| Formula | Space group | Case | Functional | Remark | Result | measured |
|---|---|---|---|---|---|---|
| SrTa₄O₁₁ | P6₃22 | magnesium substituting for tantalum (MgTa) (site 2 of 2), site fraction 1/8 | r²SCAN | - | computed widest gap near the Fermi level 1.999 eV; computed gap between filled and empty levels 0.578 eV | - |
| BaWN₃ | P1 | neutral missing barium atom (VBa) (site 1 of 2), periodic cell with 30 atoms | HSE | doubtful | computed widest gap near the Fermi level 1.233 eV | - |
| Cu2ZnSnS4 | I-42m | Mo substituting for Zn, 1 in 5 | HSE | doubtful: the moment doesn't fit the electron count, so bands are partly filled on this k-mesh | computed widest gap near the Fermi level 0.838 eV; computed gap between filled and empty levels 0.000 eV; net spin moment of the cell 1.5 μB; largest spin moment on one atom 0.830 μB | - |
| Ca2Ga2O5 | Ima2 | - | LDA | - | computed widest gap near the Fermi level 2.338 eV; computed gap between filled and empty levels 2.338 eV | - |
| SiO₂ | P1 | palladium substituting for silicon (PdSi) (site 2 of 4), site fraction 1/8 | r2SCAN+SOC | - | computed widest gap near the Fermi level 3.196 eV; computed gap between filled and empty levels 0.916 eV | undoped SiO2 (quartz, P3121): band gap = 9.0 eV (approximate) |
| Ba2VN3 | Cmcm | C substituting for N (6-fold site), 1 in 18 | DD-RSH-CAM | - | computed widest gap near the Fermi level 1.726 eV; computed gap between filled and empty levels 1.726 eV; net spin moment of the cell 1 μB; largest spin moment on one atom 0.401 μB | - |
| HgO | C2/c | neutral O vacancy, 36-atom cell | HSE06+D3(BJ) | - | computed widest gap near the Fermi level 2.516 eV; computed gap between filled and empty levels 2.516 eV | undoped HgO (montroydite, Pnma): band gap = 1.9 eV |
| ilmenite-type ZnSnO₃ | R3̄ | - | HSE | - | computed widest gap near the Fermi level 3.423 eV; computed gap between filled and empty levels 3.423 eV | band gap = 3.7 eV (powder, optical absorption) |
| W₂SSeTe₂ | P3m1 | neutral selenium on the sulfur site (SeS), periodic cell with 24 atoms | LDA | - | computed widest gap near the Fermi level 0.422 eV; computed gap between filled and empty levels 0.422 eV | - |
| Pb₇S₃Se₄ | C2/m | - | HSE | - | computed widest gap near the Fermi level 0.790 eV; computed gap between filled and empty levels 0.790 eV | - |
| BaRh₂F₁₂ | P1̄ | neutral missing rhodium atom (VRh), periodic cell with 30 atoms | PBE0-1/3 | doubtful | computed widest gap near the Fermi level 1.865 eV | - |
| Na2Li2RuO4 | C2/m | Pb substituting for Li, 1 in 6 | HISS | not the ground state; doubtful | computed widest gap near the Fermi level 1.195 eV | - |
| Rb₂PdN₂O₄Cl₂ | Cmce | sulfur substituting for oxygen (SO), site fraction 1/16 | r2SCAN+D3(BJ) | - | computed widest gap near the Fermi level 1.504 eV; computed gap between filled and empty levels 1.504 eV | - |
| Ca₂HgBr₆ | C2/m | neutral missing bromine atom (VBr) (next to 1 Ca and 2 Hg), periodic cell with 27 atoms | HSE06+D3(BJ) | - | computed widest gap near the Fermi level 2.343 eV; computed gap between filled and empty levels 0.000 eV | - |
| In₂Sn₃S₇ | P2₁/m | neutral missing sulfur atom (VS) (site 2 of 7), periodic cell with 48 atoms | HSE | - | computed widest gap near the Fermi level 1.203 eV; computed gap between filled and empty levels 1.203 eV | - |
| ilmenite CdSnO3 | R-3 | Cu substituting for Cd, 1 in 8 | PBEsol+U | - | computed widest gap near the Fermi level 0.759 eV; computed gap between filled and empty levels 0.000 eV | undoped CdSnO3 (ilmenite, R-3): band gap = 3.07 eV |
| Al₅P₄Sb | I4̄ | neutral aluminum on the antimony site (AlSb), periodic cell with 40 atoms | HSE | - | computed widest gap near the Fermi level 0.747 eV; computed gap between filled and empty levels 0.747 eV; net spin moment of the cell 2 μB; largest spin moment on one atom 0.377 μB | - |
| L-Mg₂NF | - | - | HSE | - | computed widest gap near the Fermi level 3.619 eV; computed gap between filled and empty levels 3.619 eV | - |
| β-As2Te3 | R-3m | - | r2SCAN+D3(BJ) | - | computed widest gap near the Fermi level 0.280 eV; computed gap between filled and empty levels 0.280 eV | As2Te3 (amorphous): optical gap = 0.83 eV (298 K, from (αħω)^1/2 extrapolation) |
| HgZn2SSe2 | I-4m2 | - | mBJ | - | computed widest gap near the Fermi level 1.605 eV; computed gap between filled and empty levels 1.605 eV | - |
| BaW₂O₆ | C2/m | cesium substituting for barium (CsBa), site fraction 1/4 | HSE | doubtful | computed widest gap near the Fermi level 1.859 eV | - |
| BeCd3Te4 | P-43m, #215 | Ag on the Be site, on 1 of 4 sublattice sites | HSE | - | computed widest gap near the Fermi level 1.820 eV; computed gap between filled and empty levels 0.000 eV | - |
| NaNb₃O₈ | Pmmn | tantalum substituting for niobium (TaNb) (4-fold site), site fraction 1/12 | r2SCAN+D3(BJ) | - | computed widest gap near the Fermi level 3.060 eV; computed gap between filled and empty levels 3.060 eV | - |
| PtN₂ | Pa3̄ | niobium substituting for platinum (NbPt), site fraction 1/8 | evGW0@r2SCAN | - | computed widest gap near the Fermi level 0.545 eV; computed gap between filled and empty levels 0.545 eV | - |